formula, symmetry, case, theory, remark, theoretical band gap [eV], observed
Mo2GeSi3, P4/nmm, -, PBEsol, -, 0.0, -
Sc3GaN4, I4/mmm, pressure: 10 GPa, LDA, -, 0.4, -
Sn2S, P6_3/mmc, -, HSE06, -, 0.0, -
InAl3N4, Pm, -, HSE06, -, 3.4, -
WMo2S5Te, Cm, -, optB86b-vdW, -, 0.9, -
HfPt6Si4, P-6m2, -, HSE06, -, 0.0, -
Pt3Ni2Cu, P4/mmm, -, PBEsol+SOC, -, 0.0, -
Ni6Ge2Si, P-6, -, SOGGA, -, 0.0, -
Fe2Co4AlGaC2, I4/mmm, -, PBEsol, -, 0.0, -
InGa2PAs2, Imm2, -, HSE12, -, 1.4, -
FeSi-type RuGe, -, -1% strain applied along the [110] axis, r²SCAN, doubtful: the gap is so narrow that the bands may be crossed or inverted, 0.1, "unstrained RuGe (B20 cubic, P213): band gap 0.15 eV (ceramic, electrical resistivity)"
Rb2Na2HgAs2, R-3m, on the lattice of K2Na2HgAs2, GW (G0W0 from HSE06), -, 1.9, -
K2ZnTe2, Ibam, -, r²SCAN, -, 2.4, "band gap 3.0 eV (powder, optical)"
ScAuCo4, F-43m, -, r2SCAN-L, -, 0.0, -
CdHgS2, P-4m2, 3:3 superlattice, v2-sregTM, -, 0.4, -
Ca2AuZn3, Cm, -, HSEsol+SOC, -, 0.0, -